First-principles data

r2SCAN+U+rVV10 gives Y2V2Si3O12 (#142) a max. atomic moment of 1.54 Bohr magnetons, a saturation magnetic polarisation Js of 0.00 T and an energy gain of the FM state over the most stable alternative spin configuration of -1 meV per magnetic atom. HSE06 gives V2O5 (#12) a mean atomic volume of 13.8 Å³ per atom. When V2O5 (C2/m) is measured, the volume is 12.42 Å³/atom (diffraction). r2SCAN+U predicts that Cr7IrTa8O32 (P1) has a calculated Eg of 0.76 eV. r²SCAN gives HfRu3C (#221) a calculated Eg of 0.00 eV. r2SCAN+rVV10 gives AlGeTe (#164) a mean atomic volume of 28.1 Å³ per atom. HSE06 gives MnInO3 (P63cm) a calculated direct gap Eg^dir of 2.49 eV. r²SCAN gives the (110) surface of Lu2GeO5 (#58) (remark: perhaps lowered by a distortion) a γ_surf of 0.89 J/m². r²SCAN predicts that LiMgAlSi3As6 (#9) has a net magnetization of 0.00 μB per atom. r2SCAN+rVV10 predicts that Sb5Se5S2 (#12) (remark: with most of the surface rearranged) has an elongation of the Wulff shape of 1.11, a flatness of the equilibrium crystal habit of 1.08, an average surface energy γ_avg of the Wulff particle of 0.23 J/m² and a ΔEf (5 nm particle) of -0.152 eV atom⁻¹. HSEsol gives HgSb2O6 (#162) a net magnetization of 0.00 μB per atom. r²SCAN predicts that Eu2B2O5 (#2) has a ΔEf of -2.96 eV atom⁻¹. r²SCAN gives the (010) surface of LiCuSi2B12 (#9) an IP of 4.57 eV. r²SCAN predicts that GdCu18In8Ga9O36 (#164) has an incompressibility of 150 GPa. r²SCAN gives the (011) surface of LiTiTa3N5 (#25) a γ_surf of 2.25 J/m². r²SCAN predicts that the (10-11) surface of PdSe (#194) has an electron work function of 5.29 eV. r2SCAN+rVV10 gives the (110) surface of La2Bi (I4/mmm) a γ_surf of 0.93 J/m². r2SCAN+D4 predicts that ZrTe3 (#12) has an incompressibility of 32 GPa. r²SCAN predicts that kagome CoSn has an incompressibility of 111 GPa. HSE06 gives Sn2O3 (#148) a mean atomic volume of 18.8 Å³ per atom. HSE06 gives Ba2SrO3 (#62) a calculated Eg of 3.65 eV. r²SCAN gives the (103) surface of Ca4MnSi3 (#140) a γ_surf of 0.93 J/m². r²SCAN predicts that the (016) surface of NbPt (#47) has a γ_surf of 2.02 J/m². r²SCAN gives the (001) surface of CaZnO2 (#62) a γ_surf of 1.37 J/m². PBEsol gives Hf2CuGe2PS (#129) a mean atomic volume of 15.8 Å³ per atom. r²SCAN gives KNa2Zr5Ni4Cu2Sn6 (#156) a calculated Eg of 0.00 eV. r2SCAN+rVV10 predicts that the (0001) surface of CsLa2Y2Te5 (#166) has an electron work function of 1.65 eV. r²SCAN predicts that Li3Ag2AuGa6O12 (#162) has a shear modulus μ of 62 GPa and a modulus of elasticity in tension of 163 GPa. HSE06 predicts that NaLiMgSiTe4 (#82) has a calculated direct gap Eg^dir of 2.61 eV and a calculated SOC-corrected band gap of 2.09 eV. r2SCAN+rVV10 gives the (110) surface of Ca2TiO4 (#139) a γ_surf of 1.12 J/m². HSE06 gives Mg4Sb2O9 (P-3c1) a ΔEf of -2.17 eV atom⁻¹. r2SCAN+rVV10 predicts that Re3GeAs6 (I4/mmm) has a net magnetization of 0.00 μB per atom. r²SCAN predicts that NaTaPd6 (#59) has a mean atomic volume of 15.6 Å³ per atom.